Calculated properties

Experimentally, Fe0.25Pt0.75 (alloy, Fm-3m) has a saturation moment per atom of 0.94 μB (4.2 K, magnetization). We ran PBEsol on L12 FePt$_{3}$ and found that its magnetization M is 1.06 μ_B/atom. We ran HISS on a (100)-oriented UPTe surface (space group I4/mmm, #139) (4.0 Å film) and found that its magnetization M is 0.87 μ_B/atom.